crystal	space group	case	functional	computed band gap [eV]	lab value
orthorhombic ordered Hf0.5Ti0.5Ge	No. 38	(010) slab, 3.8 Å film	MS2	0.0	-
cubic LaCoTe	No. 216	-	DFT-r2SCAN	0.7	-
wurtzite AlN	-	(10-10) slab, 5.4 Å film	HSE06@PBE	3.7	bulk AlN (wurtzite, P63mc): band gap 6.2 eV (298 K)
B20 RuSi	-	(001) slab, 11.7 Å film	SCAN	0.0	bulk RuSi (P213): band gap 0.26 eV (electrical transport)